Compound  Space group  System  Functional  Remark  Result  measured
ordered In0.5Ga0.5P0.5Sb0.5  P3m1, no. 156  [0001], [1-100] shear strain component = +4.5%  MACE-MPA-0 (machine-learned potential)  without LO-TO splitting  highest Γ-point phonon frequency 316 cm-1  -
W3Rh5  Amm2, no. 38  -  DFT-PBEsol  -  θ_D from elastic constants 444.6 K  -
BaSrAuP  F-43m, no. 216  -  DD-r²SCANH  -  computed min. direct gap 1.362 eV  -
Fe2PbO4  Fd-3m  -  PBEsol+SOC  not the ground state  net spin moment 1.27 Bohr magnetons per atom  -
Zr4AsP3Te2Se2  P1, no. 1  -  DFT-r2SCAN  -  computed VBM–CBM gap 0.00 eV  -
alpha-N  Pa-3  at 3 GPa  DD-r²SCANH  -  computed min. direct gap 13.45 eV  N2 (Pa-3): optical gap 8.5 eV (film, 6 K, VUV absorption)
Ta4VCN4  P3m1  -  DFT-PBEsol  -  bulk elastic modulus 344 GPa  -
ScVO4  Cmcm, no. 63  -  DFT-PBEsol  -  static dielectric constant κ 14.6  -
Sc3AsS2Se4  Cm, no. 8  -  r²SCAN+D3(BJ)  -  volume per atom 22.7 Å^3/atom  -
YVSe4  I4_1/a, no. 88  -  DFT-PBEsol  without LO-TO splitting  highest Γ-point phonon frequency 344 cm-1  -
MgCd3Se2Te2  P3m1  at 8 GPa  DFT-HSE06  -  volume per atom 27.6 Å^3/atom  -
SnPb2SSe2  P-3m1  -  DFT-r2SCAN  doubtful: the gap is so narrow that the bands may be inverted  m_e* 0.12 m_e  -
zinc-blende BP  F-43m  +1% uniaxial strain along [110]  DFT-r2SCAN  -  ρ_calc 2.950 g/cm³; mean NN distance 1.965 angstrom; smallest first-neighbour distance of boron 1.965 angstrom; longest B bond length in the first coordination shell 1.974 angstrom; mean strain normal to the load axis -0.106 %  unstrained BP (cubic, F-43m): density 2.97 g/cm³
ordered Ta0.5Nb0.5CoSi  P-4m2, no. 115  biaxial ε_∥ = -1.5%, (001) plane  DFT-PBEsol  -  total energy per atom referenced to zero strain 8.537 meV per atom; mean in-plane normal stress in the tension-positive convention -6.403 GPa  -
ScAuS2  P3m1, no. 156  -  AM05  -  computed min. direct gap 1.245 eV  -
Cu2Sb-type MnAlGe  -  biaxial ε_∥ = -2%, (110) plane  MACE-MPA-0 (machine-learned potential)  -  volume per atom 14.4 Å^3/atom  unstrained MnAlGe (P4/nmm): volume 15.15 Å³/atom (diffraction)
ordered AlP0.25As0.25Sb0.5  Pmm2, no. 25  -  HISS  -  volume per atom 25.0 Å^3/atom  -
Ca3La2  R-3m, no. 166  at 4 gigapascals  PET-OMat-S (machine-learned potential)  -  volume per atom 34.3 Å^3/atom  -
FeGeO3  Pmma, no. 51  same cell size and shape as CuGeO3  DFT-HSE06  doubtful  computed VBM–CBM gap 1.14 eV  -
BaHgAsH  P4/nmm, no. 129  biaxial ε_∥ = -1%, (001) plane  DFT-PBEsol  -  near-Fermi-level density of states (DOS, window half-width ≈ 0.2 eV) 0.115 states/eV per atom; total energy per atom referenced to zero strain 0.394 meV per atom; mean in-plane normal stress in the tension-positive convention -0.407 GPa  -
Al3NPAs  P3m1, no. 156  -  DFT-HSE06  -  computed VBM–CBM gap 0.16 eV  -
ZrSi2C3  Imm2, no. 44  -  DFT-r2SCAN  -  ΔH_f -0.18 eV/atom  -
ScNiAs  F-43m, no. 216  -1.5% (001) biaxial strain, out-of-plane dimension fixed  DFT-r2SCAN  -  total energy per atom referenced to zero strain 7.551 meV per atom; mean in-plane normal stress in the tension-positive convention -4.870 GPa  -
ScRhIr2  P4/mmm  -  optB88-vdW  -  lowest zone-center optical phonon frequency (negative if imaginary) 116.5 cm-1  -